* Bi<sub>2</sub>Te<sub>3</sub> (R-3m): GFN1-xTB (tight binding) elastic constant C44 40.07 GPa, Poisson's ratio (Hill average) 0.362; vs experiment: C44 25 GPa (Brillouin scattering near the c axis)
* ordered GaP<sub>0.5</sub>As<sub>0.25</sub>Sb<sub>0.25</sub> (R3m): MACE-MPA-0+D3(BJ) (machine-learned potential) (remark: doubtful: the cell is unstable against strain in DFT) elastic constant C44 32.01 GPa, Poisson's ratio (Hill average) 0.294, Vickers hardness (empirical estimate) 5.091 GPa, longitudinal speed of sound in a polycrystal 4.856 km/s, transverse speed of sound in a polycrystal 2.625 km/s, elastic Debye temperature 307.6 K
* CuIn<sub>2</sub> (Fm-3m): GGA-PBE elastic constant C44 27.75 GPa, Poisson's ratio (Hill average) 0.300, longitudinal speed of sound in a polycrystal 3.629 km/s, transverse speed of sound in a polycrystal 1.939 km/s, elastic Debye temperature 230.4 K
* HfS<sub>2</sub> (Fd-3m): GGA-PBEsol elastic constant C44 39.64 GPa, Poisson's ratio (Hill average) 0.222, longitudinal speed of sound in a polycrystal 3.800 km/s, transverse speed of sound in a polycrystal 2.272 km/s, elastic Debye temperature 267.0 K
* InGaAl2N4 (P-42m): PET-OMat-S (machine-learned potential) elastic constant C44 131.2 GPa, Poisson's ratio (Hill average) 0.254, Vickers hardness (empirical estimate) 14.64 GPa, longitudinal speed of sound in a polycrystal 7.639 km/s, transverse speed of sound in a polycrystal 4.388 km/s, elastic Debye temperature 631.4 K
* WTeO6 (P4/mmm): PET-OMat-S (machine-learned potential) elastic constant C44 76.54 GPa
* InYN<sub>2</sub> (I4<sub>1</sub>/amd): PET-OMat-S+D3(BJ) (machine-learned potential) elastic constant C44 108.8 GPa, Poisson's ratio (Hill average) 0.253, longitudinal speed of sound in a polycrystal 6.443 km/s, transverse speed of sound in a polycrystal 3.706 km/s, elastic Debye temperature 512.9 K
* Co<sub>3</sub>MgO<sub>4</sub> (P3m1): PET-OMat-S (machine-learned potential) elastic constant C44 24.57 GPa
* InAl5N5Sb (P3m1): MACE-MPA-0 (machine-learned potential) elastic constant C44 24.08 GPa
* AlGaInSb<sub>3</sub> (P3m1): PET-MAD-S 1.6 (machine-learned potential) elastic constant C44 20.55 GPa
* GeSi7C8 (P3m1): SevenNet-0 (machine-learned potential) elastic constant C44 104.7 GPa, Poisson's ratio (Hill average) 0.253, Vickers hardness (empirical estimate) 18.08 GPa, longitudinal speed of sound in a polycrystal 10.11 km/s, transverse speed of sound in a polycrystal 5.817 km/s, elastic Debye temperature 872.4 K
* ferroelectric TaLiO<sub>3</sub>: GGA-PBEsol elastic constant C44 92.58 GPa, Poisson's ratio (Hill average) 0.218, longitudinal speed of sound in a polycrystal 5.750 km/s, transverse speed of sound in a polycrystal 3.451 km/s, elastic Debye temperature 519.0 K; vs experiment: C44 96 GPa (single crystal, 298 K, constant electric field), Poisson's ratio 0.207 (trigonal, 298 K, Hill average of measured adiabatic single-crystal elastic constants), longitudinal speed of sound 6.19 km/s (acoustic velocity for backward Brillouin scattering), transverse speed of sound 3.6 km/s, Debye temperature 452 K (single crystal, diffraction)
* SnTaS<sub>8</sub> (P422): PET-OMat-S (machine-learned potential) elastic constant C44 15.70 GPa
* rock-salt SnP (Fm-3m): GGA-PBEsol elastic constant C44 32.79 GPa, Poisson's ratio (Hill average) 0.264, longitudinal speed of sound in a polycrystal 4.968 km/s, transverse speed of sound in a polycrystal 2.812 km/s, elastic Debye temperature 337.8 K
* PdCo<sub>4</sub>Fe<sub>5</sub> (P4/mmm): SevenNet-0 (machine-learned potential) (remark: doubtful: it relaxed to a cell whose proportions differ from the given one's by over 8%) elastic constant C44 72.38 GPa, Poisson's ratio (Hill average) 0.329, longitudinal speed of sound in a polycrystal 4.271 km/s, transverse speed of sound in a polycrystal 2.154 km/s, elastic Debye temperature 314.8 K
* AlInHg (F-43m): GGA-PBE elastic constant C44 3.80 GPa, Poisson's ratio (Hill average) 0.454, longitudinal speed of sound in a polycrystal 2.470 km/s, transverse speed of sound in a polycrystal 0.718 km/s, elastic Debye temperature 83.09 K